| formula | space group | system | method | remark | result | lab value |
|---|---|---|---|---|---|---|
| tetragonal MnFe2PdNi8 | No. 99 | - | PET-OMat-S (machine-learned potential) | without LO-TO splitting | highest zone-center phonon frequency 277 cm-1 | - |
| matlockite-type SrFCl | - | - | r²SCAN+D3(BJ) | - | lowest optical phonon at the zone centre (negative if imaginary) 108.7 cm⁻¹; mean electronic relative permittivity 2.779; long-wavelength refractive index (mean over directions) 1.667; birefringence (extraordinary less ordinary index) -0.017 | electronic permittivity = 2.71 (in the basal plane), refractive index = 1.627 (at 589 nm, least principal value) |
| WTaSTe3 | P3m1 | - | PET-OMat-S (machine-learned potential) | doubtful: it includes the strain energy of another functional's geometry | formation energy -0.30 eV/atom | - |
| C15 HfNi2 | - | - | vdW-DF-cx | without LO-TO splitting | highest zone-center phonon frequency 375 cm-1 | - |
| ZrNb4VN6 | P3m1 | on the lattice of RuNb4VN6 | PBE | - | density of states within about 0.4 eV of the Fermi level 0.522 states/eV per atom | - |
| orthorhombic Fe2PtNi | No. 47 | - | PBE | doubtful: it includes the strain energy of another functional's geometry | formation energy -0.12 eV/atom | - |
| MoCo2 | Fd-3m | -2.4% biaxial strain in the (001) plane | PBEsol | - | density 10.41 g/cm³; mean distance to the nearest neighbour 2.392 Å; shortest distance from Co to its first shell of neighbours 2.258 Å; longest distance from Co to its first shell of neighbours 2.312 Å; strain normal to the (001) plane 2.214 % | - |
| monoclinic Sc2AlGa3N6 | No. 8 | under 1.5 GPa | PBE | - | theoretical band gap 1.96 eV | - |
| graphite (C) | P63/mmc | +1% biaxial strain in the (0001) plane, other dimensions held | GFN1-xTB (tight binding) | - | energy relative to the unstrained cell 7.784 meV/atom; mean in-plane stress, positive in tension 14.22 GPa | - |
| CuPt-ordered InGaP2 | - | (10-10)-plane biaxial strain: -2.4% | HSE06@PBE | - | theoretical band gap 1.24 eV | unstrained Ga0.5In0.5P (CuPt-ordered, R3m): band gap = 1.85 eV (298 K, ordered alloy, smallest gap observed) |
| HfZrCN | P3m1 | +2.4% uniaxial strain along [1-100] | PBE | - | density of states within about 0.2 eV of the Fermi level 0.332 states/eV per atom; mean Fermi velocity 4.905 10⁵ m/s; energy relative to the unstrained cell 8.555 meV/atom; uniaxial stress, positive in tension 9.148 GPa | - |
| trigonal Zr2Sn2S7Se | No. 156 | under 2 GPa | PET-OMat-S+D3(BJ) (machine-learned potential) | - | volume 21.6 Å³/atom | - |
| trigonal Ta2ReMoP4 | No. 156 | - | PET-OMat-S (machine-learned potential) | - | formation energy -0.66 eV/atom | - |
| trigonal Ba2CaTi3O9 | No. 164 | at the lattice parameters of Ba2SrTi3O9 | r²SCAN+rVV10 | - | theoretical smallest direct gap 2.388 eV | - |
| wurtzite SiGe | No. 186 | under biaxial strain of +3% in the (0001) plane, other dimensions fixed | GFN1-xTB (tight binding) | without LO-TO splitting | highest zone-center phonon frequency 302 cm-1 | Si0.5Ge0.5 (diamond-type random alloy, Fd-3m): highest zone-centre phonon = 490 cm⁻¹ (film, 300 K, Raman scattering) |
| orthorhombic BaDyMn2O6 | No. 65 | - | PBE+U | - | formation energy -2.71 eV/atom | - |
| cubic BaFI | No. 216 | - | PET-MAD-S 1.6 (machine-learned potential) | without LO-TO splitting | highest zone-center phonon frequency 125 cm-1 | - |
| monoclinic HfTi5C3N3 | No. 8 | - | PBEsol | - | volume 10.0 Å³/atom | - |
| rhombohedral KRbSn2O3 | No. 166 | - | HSEsol | - | theoretical band gap 1.88 eV | - |
| monoclinic Ge2STe | No. 6 | - | CHGNet 0.3.0 (machine-learned potential) | without LO-TO splitting | highest zone-center phonon frequency 201 cm-1 | - |
| Sn3GeO8 | P2 | - | PBEsol | - | lowest optical phonon at the zone centre (negative if imaginary) 142.7 cm⁻¹ | - |
| 2H-WSe2 | P63/mmc | +3.6% biaxial strain in the (0001) plane | PBE+D3(BJ) | - | lattice constant a 3.399 Å; lattice constant c 12.62 Å; density 8.990 g/cm³; mean distance to the nearest neighbour 2.560 Å; shortest distance from Se to its first shell of neighbours 2.560 Å; longest distance from Se to its first shell of neighbours 2.560 Å | unstrained WSe2 (P63/mmc): a = 3.289, c = 12.988 Å, density = 9.2 g/cm³ |
| orthorhombic CuSeS | No. 29 | (001)-plane biaxial strain: +3% | PBE | - | lattice constant a 6.186 Å; lattice constant b 6.198 Å; lattice constant c 5.829 Å; density 5.189 g/cm³; mean distance to the nearest neighbour 2.275 Å; shortest distance from Se to its first shell of neighbours 2.217 Å | - |
| In2TeSe | - | two-dimensional (2D) nanosheet | PW91 | - | lowest optical phonon at the zone centre (negative if imaginary) 32.95 cm⁻¹ | - |